C10H6Cl2N2S2 (P-1): calculated and measured properties

Volume: expt.: 12.72 Å³/atom (153 K, diffraction) | calculated: PET-MAD-S 1.6+D3(BJ) (machine-learned potential) 12.52 Å³/atom; r²SCAN+D3(BJ)-ATM 12.51 Å³/atom; rVV10 12.28 Å³/atom; PBEsol+D3(BJ) 11.39 Å³/atom; r²SCAN+D3(BJ) 12.34 Å³/atom; HSE06+D3 13.01 Å³/atom; PET-OMAD-S+D3(BJ) (machine-learned potential) 11.77 Å³/atom; r²SCAN+rVV10 12.18 Å³/atom